Calculated properties

Crystal; Symmetry; Case; Theory; Remark; Result; measured
PbSnO2Se; I4mm; at 3 GPa; r²SCAN; -; DOS near EF (about ±0.2 eV) 0.325 states/eV per atom; -
O6 Sr2 Ti1 Zr1; P4/mmm, No. 123; -; SCAN; doubtful; electron effective mass 0.72 m_0; -
ordered Ge0.5Si0.5O2; Cmmm, No. 65; -; SevenNet-l3i5+D3(BJ) (machine-learned potential); without LO-TO splitting; ω_max(Γ) 873 cm-1; -
Cd1 Eu1 In1 Pd1; F-43m, No. 216; -; MACE-MPA-0 (machine-learned potential); -; lowest Γ-point phonon frequency excluding acoustic modes (imaginary reported as negative) 42.19 cm-1; -
Mo1 Sn2; P6222, No. 180; -; r²SCAN; -; computed minimum direct band gap 0.491 eV; -
CsCl-type CsI; Pm-3m; -1.2% biaxial strain in the (110) plane; GGA-PBE; -; mean atomic volume 50.2 Å3/atom; unstrained CsI (Pm-3m): volume = 47.62 Å³/atom (diffraction)
Hf1 N4 Nb3; Pmm2, No. 25; -; r2SCAN+rVV10; -; DOS near EF (about ±0.4 eV) 0.309 states/eV per atom; -
Al3 As1 P2; Cm, No. 8; -; LDA; -; computed E_gap 1.73 eV; -